Computed values

* Pb2FeNbO6 [#123]: r2SCAN meta-GGA density of states within about 0.2 eV of the Fermi level 0.119 states/eV per atom, spin polarisation near the Fermi level -46.39 %, largest spin moment on one atom 4.042 μB; vs measured: PbFe0.5Nb0.5O3 (alloy, rhombohedral perovskite, R3): ordered moment 2.55 μB (polycrystal, for Fe, 4.2 K, neutron diffraction)
* Ce2BiAlO6 [P4/mmm]: DFT (PBEsol) energy of formation -2.22 eV/atom
* InGa3O6 [#146], +2.4% isotropic strain within the (0001) plane: PET-OMat-S (machine-learned potential) energy relative to the unstrained cell 14.22 meV/atom, mean in-plane stress, positive in tension 8.480 GPa
* TaPt2Te6 [#12]: r2SCAN+D3(BJ) density 9.193 g/cm³, mean distance to the nearest neighbour 2.713 Å, lattice constant a 20.49 Å, lattice constant b 3.946 Å, lattice constant c 5.973 Å, β of the conventional cell 90.24 °
* Ta2CS [#38], +1.6% isotropic strain within the (001) plane: MACE-MPA-0 (machine-learned potential) energy relative to the unstrained cell 4.329 meV/atom, mean in-plane stress, positive in tension 2.933 GPa
* YSc3Al2N6 [#25]: PET-MAD-S 1.6+D3(BJ) (machine-learned potential) volume 10.8 Å³/atom
* alpha-vanadium(V) oxide, -0.5% isotropic strain within the (100) plane: DFT (PBEsol) lattice constant a 3.551 Å, lattice constant b 11.47 Å, lattice constant c 4.313 Å, density 3.437 g/cm³, mean distance to the nearest neighbour 1.692 Å, shortest distance from O to its first shell of neighbours 1.583 Å; vs measured: V2O5 (Pmmn): a = 3.545, b = 11.498, c = 4.345 Å (diffraction, on the paper's own axes); unstrained V2O5 (orthorhombic, Pmmn): density 3.36 g/cm³
* In3GaN4 [P63mc]: GFN1-xTB (tight binding) volume 16.1 Å³/atom
* YScSi2O7 [#5], +3.6% isotropic strain within the (001) plane: r2SCAN meta-GGA volume 12.6 Å³/atom
* CSi7 [#6], [100] axis strained uniaxially by -1.5%: MACE-MPA-0 (machine-learned potential) energy relative to the unstrained cell 2.025 meV/atom, uniaxial stress, positive in tension -2.443 GPa
* WCoCu [#151]: DFT-LDA density 14.15 g/cm³, mean distance to the nearest neighbour 2.486 Å, lattice constant a 4.418 Å, lattice constant c 6.381 Å, mean distance from the Cu site to its 12 nearest neighbours 2.572 Å
* Pd3AlPb2Cl2 [#44]: optB88-vdW energy of formation -0.38 eV/atom
* V6Ga2Si3 [#72]: DFT (PBE) energy of formation -0.39 eV/atom
* HfNbN2 [#187], +0.5% isotropic strain within the (0001) plane: revPBE density of states within about 0.2 eV of the Fermi level 0.364 states/eV per atom, mean Fermi velocity 4.476 10⁵ m/s
* nitratine (sodium nitrate), [11-20] axis strained uniaxially by +0.5%: DFT (PBE) volume 13.2 Å³/atom; vs measured: unstrained NaNO3 (R-3c): volume 12.28 Å³/atom (diffraction)
* Ta2Nb2MoC5 [#166], +1% isotropic strain within the (0001) plane: r2SCAN meta-GGA density of states within about 0.2 eV of the Fermi level 0.399 states/eV per atom
* BN [F-43m], at 3 GPa: PBE0@PBE calculated band gap 6.50 eV; vs measured: BN (zincblende, F-43m) at ambient pressure: band gap 6.4 eV (300 K, indirect)
* Ta3W2Al5 [#123], cell parameters taken from Ta3W2Ru5: WC calculated band gap 0.00 eV
* AuAlO2 [#166]: DFT-LDA static permittivity 13.1
* Co2Ni2GeSi3 [#6], cell parameters taken from Co2Pt2GeSi3: revPBE density of states within about 0.2 eV of the Fermi level 0.363 states/eV per atom
* chalcopyrite silver aluminium selenide, cell parameters taken from AgGaSe2: DFT-LDA (remark: without LO-TO splitting) top optical phonon 359 cm-1
* ZrTiSi2 [#31]: rev-vdW-DF2 density of states within about 0.2 eV of the Fermi level 0.290 states/eV per atom
* Ge2AsScO5 [#156], cell parameters taken from Ge2SbScO5: rev-vdW-DF2 calculated band gap 0.00 eV
* IrCo2Al [#71], [100] axis strained uniaxially by -1.5%: DFT-LDA net moment 0.78 μB/atom